Q: What does DFT (r2SCAN) give for a neutral Ga-on-C antisite in rhombohedral Nb4GaC2 [R-3m, No. 166] (28-atom cell)?
A: The average DOS within approximately ±0.4 eV of the Fermi level is 0.464 states/eV per atom.

Task: estimate the HISS result for a (100) film of PtZn3 (about 8 Å thick, with Co for the outermost Pt) (remark: doubtful).
Answer: work function Φ 4.02 eV

Q: What does DFT-PBEsol give for a (010)-oriented surface of orthorhombic RuCo2Ni2Al5 [Amm2, No. 38] (6.0 Å film)?
A: The net magnetization is 0.00 Bohr magnetons per atom.

Q: What does hybrid DFT (HSE06) give for hexagonal silver aluminate (AgAlO2) [P63/mmc, No. 194]?
A: The calculated widest gap in the density of states around EF is 2.929 eV and the calculated energy gap between occupied and unoccupied states is 2.929 eV.
In experiments on AgAlO2 (Pna21), the band gap is 2.95 eV (powder).

Task: estimate the DD-r2SCANH result for orthorhombic selenium monosulfide (SeS) [P212121, No. 19].
Answer: calculated widest gap in the density of states around EF 2.087 eV and calculated energy gap between occupied and unoccupied states 2.087 eV

Q: What does DFT-PBEsol give for a (10-10)-oriented surface of hexagonal LaPd2Ga [P63/mmc, No. 194] (7.6 Å film)?
A: The surface energy γ is 1.52 J m⁻².

Q: What does rev-vdW-DF2 give for Sn substituting for Mg (next to 3 Ag, 4 Au, 6 Mg and 1 Rh) in Mg4RhAu2Ag [R-3m] (1 in 16) (remark: doubtful: it includes the strain energy of another functional's geometry)?
A: The substitution energy is 0.91 eV.

Task: estimate the r2SCAN+SOC result for monoclinic TaPd7 [C2/m, No. 12].
Answer: average DOS within approximately ±0.4 eV of the Fermi level 0.541 states/eV per atom

Task: estimate the DFT (r2SCAN) result for substitutional Na on the Si site (site 2 of 2) in alpha-silicon nitride [P31c, No. 159] (1 in 24) (remark: doubtful: two programs disagree under PBEsol).
Answer: total spin magnetic moment of the cell 3 Bohr magnetons

Task: estimate the r2SCAN+rVV10+SOC result for a sheet of monoclinic TiPtSe4 [C2/m, No. 12] (1 layer).
Answer: IP 5.45 eV

Q: What does DFT-PBEsol give for a (100)-oriented surface of tetragonal Sr4Bi2O [I4mm, No. 107] (5.0 Å film)?
A: The CBM depth below vacuum is 1.95 eV.

Task: estimate the DFT (r2SCAN) result for the (100) surface of LaRuPdSi2 [I-4m2] (8.2 Å film).
Answer: nearest-neighbor distance averaged over all atoms 2.494 Å, distance between the top and bottom atomic planes of the slab 6.751 Å and minimum nearest-neighbour distance 2.324 Å

Q: What does DFT (r2SCAN) give for substitutional Ni on the Ga site in tetragonal CuHg2GaSe4 [I-4, No. 82] (1 in 5)?
A: The a is 5.916 Å, the c is 11.50 Å, the ⟨d⟩ from the doped site to its 4 NNs is 2.349 Å and the per-atom volume change ΔV/V0 is -0.870 %.

Task: estimate the hybrid DFT (HSE06) result for a (100)-oriented surface of tetragonal TaAuAl [P4/nmm, No. 129] (8.5 Å film).
Answer: average DOS within approximately ±0.2 eV of the Fermi level 0.442 states/eV per atom

Task: estimate the DFT-PBEsol result for a (100)-oriented surface of tetragonal BaAg2InSe4 [I-42m, No. 121] (3.6 Å film).
Answer: surface energy γ 0.38 J m⁻²

Q: What does DFT (r2SCAN) give for a (11-20)-oriented surface of trigonal SrYPt2P2 [P-3m1, No. 164] (4.1 Å film)?
A: The average DOS within approximately ±0.2 eV of the Fermi level is 0.374 states/eV per atom.

Task: estimate the mBEEF result for substitutional Ge on the As site (site 3 of 4) in rhombohedral ordered In0.75Ga0.25P0.5As0.5 [R3m, No. 160] (1 in 12).
Answer: calculated energy gap between occupied and unoccupied states 0.000 eV

Q: What does hybrid DFT (HSE06) give for a (110)-oriented surface of orthorhombic Ir2Ni5Ga [Fmmm, No. 69] (10.4 Å film)?
A: The work function Φ is 5.03 eV.

Task: estimate the SCAN+rVV10 result for a (010)-oriented surface of orthorhombic CaMg2S3 [Immm, No. 71] (10.8 Å film) (remark: doubtful: it includes the strain energy of another functional's geometry).
Answer: surface energy γ 0.55 J m⁻²

Q: What does DFT-PBEsol give for a neutral Zn-on-Rh antisite in tetragonal Rh4CuZnGa2 [P4/mmm, No. 123] (32-atom cell, from the pure elements)?
A: The formation enthalpy is 0.37 eV.

Q: What does DFT (r2SCAN) give for the (001) surface of PaCl4 [I41/amd] (7.5 Å film)?
A: The calculated Eg is 0.26 eV.

Q: What does GAM give for Si substituting for As (site 3 of 5) in In3Al3PAs5 [Pm] (1 in 10) (remark: doubtful: it includes the strain energy of another functional's geometry)?
A: The substitution energy is 1.42 eV.

Task: estimate the DFT-PBEsol result for hexagonal Mg3Pt2Sn2 [P63/mmc, No. 194].
Answer: average DOS within approximately ±0.4 eV of the Fermi level 0.314 states/eV per atom

Q: What does DFT (r2SCAN) give for substitutional Bi on the Fe site in tetragonal Cs3FeBr5 [I4/mcm, No. 140] (1 in 4)?
A: The a is 9.628 Å, the c is 16.24 Å, the ⟨d⟩ from the doped site to its 4 NNs is 2.853 Å and the per-atom volume change ΔV/V0 is 5.364 %.

Q: What does PET-OMAD-S+D3(BJ) (machine-learned potential) give for monoclinic Tl3Al2GaSe4Te2 [Cm, No. 8]?
A: The Voigt–Reuss–Hill shear modulus is 16.43 GPa, the VRH-averaged elastic modulus E is 42.40 GPa, the max. Γ phonon freq. (computed cell) is 381.8 cm^-1, the excess enthalpy over a mechanical mixture of Cm Tl3Ga3Se4Te2 and Cm Tl3Al3Se4Te2 is -15.97 meV/atom and the νH is 0.290.

Task: estimate the DFT-PBEsol result for Zn2GeSi2O8 [C2/m].
Answer: heat of formation -2.08 eV per atom

Q: What does HSE12 give for substitutional Sn on the In site (site 1 of 3) in monoclinic In3Ga3P2Sb4 [Cm, No. 8] (1 in 9)?
A: The average DOS within approximately ±0.4 eV of the Fermi level is 0.094 states/eV per atom.

Task: estimate the DFT-PBEsol result for tetragonal VRhNiZn [P4mm, No. 99].
Answer: calculated Eg 0.00 eV

Task: estimate the HISS result for substitutional Mn on the Cu site (site 6 of 7) in trigonal Ni5Cu7 [P3m1, No. 156] (14.3% Mn) (remark: doubtful: the cell isn't fully relaxed).
Answer: average DOS within approximately ±0.4 eV of the Fermi level 0.280 states/eV per atom, spin polarization ratio near the Fermi energy -22.87 %, total spin magnetic moment of the cell 9.216 Bohr magnetons and maximum site-projected spin moment 4.185 Bohr magnetons

Task: estimate the DFT (LDA) result for a (001)-oriented surface of monoclinic copper antimony disulfide (CuSbS2) [C2/c, No. 15] (10.6 Å film).
Answer: IP 5.08 eV
In the lab, CuSbS2 (Pnma) shows an ionisation energy of 4.98 eV (XPS).

Q: What does MACE-MPA-0 (machine-learned potential) give for orthorhombic Co2Pt6Ni [Fmmm, No. 69]?
A: The heat of formation is -0.09 eV per atom.

Q: What does DFT (r2SCAN) give for a (11-20)-oriented surface of hexagonal TiAuAl [P-6m2, No. 187] (6.5 Å film)?
A: The work function Φ is 4.54 eV.